compound & space group & case & theory & mean atomic volume [A^3/atom] & experiment \\
\hline
ScSbSe$_2$Te & R3m & uniaxial [1$\bar{1}$00] strain of +1.5% & r²SCAN+rVV10 & 28 & - \\
Ce2SrPbO6 & R3 & -2% biaxial strain in the (11-20) plane & PBEsol & 16 & - \\
TaSiAs & P4/nmm & ε$_{biax}$ = -0.5% in the (001) plane & r²SCAN & 16 & unstrained TaSiAs (P4/nmm): volume 16.03 Å³/atom (diffraction) \\
TiNbN2 & P4/mmm & -0.8% uniaxial strain along [001] & SCAN & 10 & - \\